Computed values

According to DFT-HSE06, substitutional Ni on the Si site (Ni_Si) (9-fold site) in orthorhombic pentatantalum trisilicide (space group Fmmm) (site fraction 1/12) (remark: doubtful) has a ΔE_sub of 0.64 eV. At the optPBE-vdW level, cubic AuZnGe(1 1 0) (space group F-43m) (4.3 Å thick layer) (remark: doubtful) shows an average DOS within approximately ±0.2 eV of the Fermi level of 0.416 states/eV per atom. According to r²SCAN+rVV10, O substituting for N in LaRh2Si2N (space group I4/mmm) (1 in 5) (remark: doubtful: it includes the strain energy of another functional's geometry) has a ΔE_sub of -1.92 eV. At the DFT-HSE06 level, orthorhombic ZrPtGe(0 0 1) (space group Pnma) (3.8 Å thick layer) shows an E_vac − E_F of 3.69 eV. According to MACE-MPA-0 (machine-learned potential), hexagonal Hf4CrN3 (space group P6_3/mmc) has an arithmetic mean of the Voigt and Reuss shear moduli of 101.6 GPa, a Young's modulus (Voigt–Reuss–Hill average) of 260.0 GPa, an elastic modulus C11 of 372.2 GPa, an elastic modulus C12 of 156.6 GPa, an elastic modulus C13 of 118.8 GPa and an elastic modulus C33 of 266.4 GPa. At the r²SCAN+D3(BJ)-ATM level, substitutional Nb on the Zr site (Nb_Zr) in orthorhombic Hf2ZrIrAu2Al3 (space group Amm2) (site fraction 1/4) shows an average DOS within approximately ±0.4 eV of the Fermi level of 0.464 states/eV per atom. According to r²SCAN+SOC, hexagonal La3Pd2CuAl3(10-10) (space group P-62m) (6.3 Å thick layer) has an E_vac − E_F of 2.46 eV. At the HSEsol level, a 2D form of monoclinic HfVS2Se2 (space group Cm) (1L nanosheet) shows an average DOS within approximately ±0.2 eV of the Fermi level of 0.142 states/eV per atom, a spin polarisation of the electronic states near the Fermi level of 41.17 % and a largest local magnetic moment (spin contribution) of 1.438 μB. According to HSEsol, tetragonal ordered Cd0.25Zn0.75Se (space group I-42m) has a theoretical energy gap of 2.05 eV. As measured, Cd0.25Zn0.75Se (alloy, F-43m) has a band gap of 2.46 eV (film, 15 K, photoluminescence). At the r²SCAN+SOC level, hexagonal BaCu2Al(10-10) (space group P6_3/mmc) (7.4 Å thick layer) shows a specific surface energy of 1.10 J/m². At the PBEsol+D3(BJ) level, Rb2AuCl (space group R-3m) shows a theoretical width of the largest electronic gap close to E_F of 2.498 eV and a theoretical occupied-unoccupied gap of 2.498 eV. According to DFT-r2SCAN, BaCaZnIn (space group F-43m) has an average DOS within approximately ±0.4 eV of the Fermi level of 0.703 states/eV per atom. According to optB88-vdW, substitutional As on the O site (As_O) (site 1 of 2) in monoclinic tritin tetroxide (space group P2_1/c) (site fraction 1/16) (remark: doubtful: it includes the strain energy of another functional's geometry) has a ΔE_sub of 4.92 eV. At the HSE06@PBE level, monoclinic W2MoS6 (space group Cm) shows a theoretical energy gap of 1.46 eV. At the BEEF-vdW level, rhombohedral Zr2VSe6 (space group R-3) shows a magnetic moment of 0.13 μ_B/atom. At the DFT-HSE06 level, a sheet of TiSnPtSe6 (space group P312) (1 layer) shows an IP of 6.11 eV.